Ag$_2$InTaTe$_4$ (I-42m, tetragonal) | r2SCAN+rVV10 | volume: 33.9 Å^3/atom
diiron nitride (Pnnm, orthorhombic) | DFT (r2SCAN) | maximum atomic magnetic moment μ$_{max}$: 2.60 μB | saturation magnetisation μ_0M_s: 0.00 T | magnitude of the spin polarisation P at the Fermi energy: 0.0 % | energy by which FM order is favored over the best competing order: -27.1 meV per magnetic atom [experimental value: Fe2N (Pbcn): ordered moment 0.06 μB (for Fe, average moment per Fe); Fe2N (ζ, Pbcn): saturation moment per atom 0.033 μB (0 K)]
Th$_2$Bi$_2$AsSe (P4mm, tetragonal) | DFT-PBEsol | calculated density: 10.58 g/cm^3 | DOS at E$_F$: 0.26 per eV per atom
Ga$_4$GeS$_4$ (I-4, tetragonal), wavelength: 1550 | crystal optics for second-harmonic generation (r2SCAN+rVV10's bands, shifted to HSE06's gap) | refractive-index anisotropy at 1550 nm: 0.028 | shortest wavelength generated by phase-matched frequency doubling: 1296 nm
Ni$_4$AlB$_4$ (Immm, orthorhombic) | DFT-PBEsol | PBEsol orientation-averaged coefficient of linear thermal expansion α at room temperature in the full quasiharmonic approximation: 11.1 ppm/K | degree of cancellation of the positive part of the thermal expansion by negative-γ phonon modes at room temperature with the PBEsol functional: 0.0 %
KTa$_2$S$_4$ (P2/m, monoclinic) | r2SCAN+rVV10 | calculated density: 5.59 g/cm^3 | formation energy with respect to competing phases: 129 meV atom⁻¹ | atomization energy per atom: 5.54 eV per atom | DOS at E$_F$: 0.43 per eV per atom
LaRu2GeP (I4mm) | optB86b-vdW | calculated density: 8.33 g/cm^3 | DOS at E$_F$: 0.489 per eV per atom
PbThI$_6$ (P312, trigonal) | rev-vdW-DF2 | calculated bandgap energy: 2.90 eV
AgAl (P2$_1$3, cubic) | DFT (r2SCAN) | calculated density: 6.75 g/cm^3 | atomization energy per atom: 3.21 eV per atom | DOS at E$_F$: 0.173 per eV per atom
RbKP3 (Fmmm) | DFT (r2SCAN) | net magnetic moment μ: 0.00 Bohr magnetons per atom
NaBe$_2$F$_5$ (P321, trigonal) | r2SCAN+rVV10 (remark: without LO-TO splitting) | ω$_{max}$(Γ): 991 cm-1
B2 PdAl | phonons alone in PBEsol, at 300 K | electron mean free path λ (300 K): 13.5 nm
titanium tin carbide (R3m, rhombohedral) | DFT-PBEsol | volume: 14.6 Å^3/atom
AgSb2Se3I (P21/m) | DFT (r2SCAN) | net magnetic moment μ: 0.00 Bohr magnetons per atom
LiPd$_2$Be (Fm-3m, cubic) | phonons alone in r2SCAN, at 300 K | r2SCAN electron mean free path at room temperature: 30.6 nm
molybdenum phosphide (P6$_3$/mmc, hexagonal) | DFT-PBEsol | ω$_{log}$: 23.0 meV | London magnetic penetration depth of the defect-free crystal: 42 nm | ξ$_{clean}$: 577 nm | superconducting gap anisotropy on the Fermi surface: 83 % | product λ⟨ω²⟩ of EPC constant and mean square phonon frequency: 338 meV²
CaAlTaO$_5$ (C2/c, monoclinic) | DFT (r2SCAN) | calculated density: 5.41 g/cm^3 | formation energy with respect to competing phases: 6 meV atom⁻¹ | atomization energy per atom: 6.80 eV per atom
lutetium oxyiodide (P4/nmm, tetragonal) | DFT (r2SCAN) | electron band mass: 2.01 m_e
Th$_3$In$_4$ (R-3, rhombohedral) | DFT-PBE | net magnetic moment μ: 0.00 Bohr magnetons per atom
TlInPb$_2$ (R-3m, rhombohedral) | DFT (r2SCAN) | net magnetic moment μ: 0.00 Bohr magnetons per atom
CsKCdPb (P2$_1$/m, monoclinic), carriers: electrons | full matrix elements in PBEsol, on HSE06's bands | μ$_e$ from full e–ph matrix elements: 67 cm²/Vs
PtCd$_3$ (P4/mmm, tetragonal) | DFT (r2SCAN) | volume: 18.5 Å^3/atom
Cr3Si-type Zr$_3$Hg, wavelength: 633, thickness: 10 | PBEsol, from the optical spectrum | intraband plasma frequency: 3.70 eV
tin niobate (R3m, rhombohedral) | r2SCAN+rVV10 | net magnetic moment μ: 0.00 Bohr magnetons per atom
NaLi2Br3 (Cmc21) | DFT-PBEsol | net magnetic moment μ: 0.00 Bohr magnetons per atom
NaRaF$_3$ (R-3c, rhombohedral) | r2SCAN+rVV10 | volume: 15.6 Å^3/atom
LiTlGe (F-43m, cubic) | DFT (r2SCAN) | calculated density: 7.00 g/cm^3 | formation energy with respect to competing phases: 91 meV atom⁻¹ | atomization energy per atom: 2.62 eV per atom | DOS at E$_F$: 0.09 per eV per atom
AlSbI$_5$ (C2/m, monoclinic) | r2SCAN+D4 | enthalpy of formation: -0.53 eV per atom
KGe$_5$P$_7$ (Pmc2$_1$, orthorhombic) | r2SCAN+rVV10 | low-frequency dielectric constant: 8.3
TaTc (Pm-3m, cubic) | DFT (r2SCAN) | root mean square Fermi velocity: 9.20 10⁵ m/s
thallium thiocyanate (Pbcm, orthorhombic) | r2SCAN, of the electrons alone, at long wavelengths | index of refraction: 2.106 | birefringence: 0.245
HgBeCl4 (P42/m) | r2SCAN+rVV10 | calculated bandgap energy: 3.66 eV